Calculated properties

compound; space group; case; method; shear modulus [GPa]; Young's modulus [GPa]; lab value
BaRh2Sn2; I4/mmm; nonmagnetic calculation; DFT-r2SCAN; 34; 88; -
C15 YNi2; -; nonmagnetic calculation; DFT-PBE; 47; 125; -
KNaSe; Pnma; -; r2SCAN+rVV10; 15; 38; -
RbAuBr2; Pnma; -; r2SCAN+rVV10; 3; 8; -
D1a WNi4; -; -; DFT-PBE; 97.8; 258; WNi4 (alloy, Fm-3m): Young's modulus 253 GPa (film, nanoindentation)
CsAuO; I4/mmm; -; r2SCAN+rVV10; 11; 30; -
NdAlTeO6; P-31c; -; r2SCAN+rVV10; 77; 199; -
UN2 (uranium dinitride); Pnma; -; DFT-r2SCAN; 93; 241; -
LuFe2Si2; I4/mmm; -; DFT-r2SCAN; 70; 178; -
SrIr2Ge2; I4/mmm; -; DFT-r2SCAN; 73; 177; -
CsCd4Sb3; R-3m; -; r2SCAN+rVV10; 15; 40; -
ScTaBe2B2; P63/mmc; -; DFT-r2SCAN; 161; 372; -
Cs2LiSbBr6; Fm-3m; -; r2SCAN+rVV10; 12.1; 31; -
InAlO3; R3c; -; DFT-PBE; 94; 238; -
Ni6AlSi2; P-62m; -; DFT-PBE; 78; 206; -
LiRuSn4; I4/mcm; -; DFT-r2SCAN; 53; 129; -
MnScSb2O6; P1; -; r2SCAN+rVV10; 25; 61; -
ScFeGa5; P4/mmm; -; DFT-r2SCAN; 55; 137; -
VRe5B3; C222; -; DFT-r2SCAN; 186; 479; -
HoHfTa3C5; Cm; -; DFT-PBE; 189.5; 458; -
Rb2MoO2S2; C2/c; -; r2SCAN+rVV10; 9; 23; -
Cr2B (dichromium boride); Fddd; -; DFT-PBE; 184; 457; -
KGdZr4S6; P-3m1; -; DFT-r2SCAN; 44; 112; -
CsAuBiAs; Cmc21; -; r2SCAN+rVV10; 11.3; 29; -
Pt2ZrAl; P63/mmc; -; DFT-r2SCAN; 71.7; 191; -
Heusler Ni2TaGa; -; -; DFT-PBE; 41; 116; -
Ge2SiO6; Cm; -; r2SCAN+rVV10; 53.7; 133; -
CrRuIrO6; P42nm; -; DFT-r2SCAN; 110; 290; -
Re2H; P-3m1; -; DFT-PBE; 225; 557; -
CrNiSi; Imma; -; DFT-r2SCAN; 124; 299; -
InAlSb2; P-4m2; -; r2SCAN+rVV10; 27; 68; -
Na3H(OH)2; Ama2; -; DFT-PBE; 8.8; 22; -